Calculated properties

With DFT (PBEsol), we obtain for Pb$_{4}$SSe$_{2}$Te (C2/m) ((001) in-plane biaxial strain of +1.5%) (remark: doubtful) a CBM effective mass of 0.12 m_e.
With r²SCANh, we obtain for LiTaS$_{3}$ (Pnma) a calculated minimum direct band gap of 0.987 eV.
With SCAN, we obtain for AgNaIn$_{2}$S$_{4}$ (I$\bar{4}$2m) a calculated band gap E$_{g}$ of 1.30 eV.
With HSE06 hybrid DFT, we obtain for CdZn$_{3}$O$_{4}$ (R$\bar{3}$m) ((0001) in-plane biaxial strain of -2%) an E$_{onset}$ (α = 10 μm⁻¹) of 3.737 eV, an optical reflectance for 589 nm light of 13.60 %, an index of refraction n for 589 nm light of 2.168, an optical constant k at λ = 589 nm of 0.001, an index of refraction n for 193 nm light of 2.125 and an optical constant k at λ = 193 nm of 0.698.
Calculations on GaAl$_{4}$P$_{5}$ (I$\bar{4}$m2) with DFT (PBEsol) yield a formation energy per atom of -0.54 eV/atom.
With DFT (PBEsol), we obtain for La$_{2}$InO$_{2}$ (I4/mmm) a volume of 23.0 Å³/atom.
Calculations on Y$_{4}$SnAsS$_{2}$ (P2/m) with DFT (PBEsol) yield a volume of 23.3 Å³/atom.
With EV93, we obtain for InGa$_{3}$Al$_{4}$N$_{8}$ (P3m1) (+1.5% uniaxial deformation along [0001]) a calculated minimum direct band gap of 1.524 eV.
Calculations on Hf$_{2}$CSe MAX phase with OFR2 yield a formation energy per atom of -1.33 eV/atom.
Calculations on B$_{2}$Br$_{3}$I$_{3}$ (Pm) (at 2 GPa) with r²SCAN+D3(BJ) yield a calculated band gap E$_{g}$ of 2.88 eV.
Calculations on Ir$_{4}$Cd$_{3}$Si (I4/mmm) with DFT (PBEsol) yield a lowest optical phonon frequency at Γ (imaginary shown as negative) of 51.15 cm-1.
Calculations on CrRhPtPd (P4mm) with HSE06 hybrid DFT yield a volume of 14.3 Å³/atom.
Calculations on Na3WO4 (I-42m) with LDA+U (remark: doubtful: a missing or small moment may come from starting with too little spin, or none) yield a density of states N(E) averaged over approximately E$_{F}$ ± 0.2 eV of 0.459 states/eV per atom.
Calculations on Cu$_{2}$SrSnSe$_{4}$ (I$\bar{4}$2m) (at 6 GPa) with DFT (PBEsol) yield a volume of 21.4 Å³/atom.
With HSE06+D3, we obtain for HP1-SiS$_{2}$ a volume of 23.9 Å³/atom. In the lab, SiS2 (I-42d) shows a volume of 21.34 Å³/atom (diffraction).
Calculations on Cd$_{2}$ZnS$_{2}$Te (P3m1) (+1.5% uniaxial deformation along [1$\bar{1}$00]) with HSE06 hybrid DFT yield a calculated band gap E$_{g}$ of 0.51 eV.
Calculations on C$_{6}$H$_{6}$N$_{4}$O$_{2}$ (P$\bar{1}$) ((100) in-plane biaxial strain of -1%) with HISS yield a calculated band gap E$_{g}$ of 4.60 eV.
Calculations on Li2GeBr4 (I4/mmm) with PET-MAD-S 1.6 (machine-learned potential) yield a formation energy per atom of -1.13 eV/atom.
With r²SCAN+D3(BJ), we obtain for Pd$_{2}$GeS$_{6}$ (C2/m) an E$_{onset}$ (α = 10 μm⁻¹) of 1.385 eV, an optical reflectance for 589 nm light of 50.09 %, an index of refraction n for 589 nm light of 4.596, an optical constant k at λ = 589 nm of 2.350, an index of refraction n for 193 nm light of 2.074 and an optical constant k at λ = 193 nm of 1.393.
Calculations on Mg6SSeTe4 (P3m1) (+1.12% shear strain between [0001] and [11-20]) with DFT (PBEsol) yield a calculated band gap E$_{g}$ of 1.73 eV.
With DFT (PBEsol), we obtain for InBPSb (P3m1) a G$_{Hill}$ of 47.39 GPa, a VRH Young's modulus of 118.1 GPa, a C11 of 145.2 GPa, a C12 of 42.96 GPa and a C13 of 29.90 GPa.
With PBEsol+U+D3(BJ), we obtain for a two-dimensional structure of NpSO$_{5}$ a conduction band minimum below the vacuum level of 5.43 eV.
Calculations on Cs$_{4}$KCuO$_{2}$Te (P4/mmm) with HSE06 hybrid DFT yield a calculated band gap E$_{g}$ of 2.01 eV.
Calculations on Re$_{2}$Sn$_{3}$Te$_{10}$ (P$\bar{3}$m1) with BEEF-vdW yield a volume of 30.9 Å³/atom.
Calculations on Ir$_{3}$NiGe$_{4}$ (Pm) with DFT-LDA (remark: doubtful: it includes the strain energy of another functional's geometry) yield a formation energy per atom of -0.30 eV/atom.
Calculations on YAgAl (P$\bar{6}$m2) with HSE12s yield a volume of 21.9 Å³/atom.
With HSE06 hybrid DFT, we obtain for beta-Zn$_{2}$V$_{2}$O$_{7}$ ((001) in-plane biaxial strain of -1.5%) a calculated minimum direct band gap of 4.116 eV and a hole effective mass (harmonic mean over directions) of 1.978 m_e.
With DFT (PBEsol), we obtain for Y$_{3}$RhAgPdGa$_{3}$ (P$\bar{6}$) (-0.75% uniaxial deformation along [11$\bar{2}$0]) a density of states N(E) averaged over approximately E$_{F}$ ± 0.2 eV of 0.796 states/eV per atom, an energy relative to the unstrained structure of 0.173 meV/atom and a uniaxial stress (tension positive) of -0.548 GPa.
Calculations on TmMg$_{3}$ (Pm$\bar{3}$m) with DFT (PBEsol) yield a density of states N(E) averaged over approximately E$_{F}$ ± 0.2 eV of 3.219 states/eV per atom, a mean magnitude of the group velocity on the Fermi surface of 1.340 10⁵ m/s, a spin polarization near the Fermi level of -76.66 % and a maximum local spin moment of 1.270 μB.
With DFT-LDA, we obtain for Ni$_{4}$IrCu$_{2}$ (C2/m) (remark: doubtful: it includes the strain energy of another functional's geometry) a formation energy per atom of 0.03 eV/atom.
With vdW-DF-cx, we obtain for BaSnHf$_{2}$O$_{6}$ (Pmm2) (remark: doubtful: it includes the strain energy of another functional's geometry) a formation energy per atom of -3.20 eV/atom.
Calculations on Sc4InSnC2 (P-6m2) (on the lattice of Ti4InSnC2) with DFT (PBEsol) yield an incompressibility of 208 GPa.